## tungsten ditelluride, atomically thin sheet, two monolayers in the same orientation, tellurium above tungsten
DFT (PBE) results
remark: doubtful
electron affinity (EA): 3.62 eV

## rocksalt sodium chloride (space group Fm-3m)
PET-MAD-S 1.6+D3(BJ) (machine-learned potential) results
cell volume per atom: 21.4 Å³ per atom
experiment: volume 21.99 Å³/atom (293 K, diffraction)